{"compound": "Se5 Ta1 V1", "space_group": "Pm", "method": "GLLB-SC", "direction-averaged hole mass mh (harmonic mean) [m₀]": 1.302}
{"compound": "Fe1 Ge1 Sc1", "space_group": "P-62m", "method": "DFT (r2SCAN)", "DOS within ~0.2 eV of EF [states/eV per atom]": 0.461, "spin polarisation near the Fermi level [%]": -15.24, "maximum spin magnetic moment on a single atom [μB]": 2.934, "experiment": "ordered moment 0.53 μB (hexagonal Fe2P-type, single crystal, for Fe, 4 K, single-crystal neutron diffraction)"}
{"compound": "HfTiC", "space_group": "R3m", "method": "optB86b-vdW", "DOS within ~0.2 eV of EF [states/eV per atom]": 0.590, "mean Fermi speed [10⁵ m/s]": 3.213}
{"compound": "B2 ScCd", "method": "SevenNet-l3i5 (machine-learned potential)", "polycrystalline longitudinal sound velocity [km s⁻¹]": 3.793, "speed of sound (shear waves, polycrystal) [km s⁻¹]": 1.734, "Debye temperature ΘD from the average sound velocity [K]": 206.7}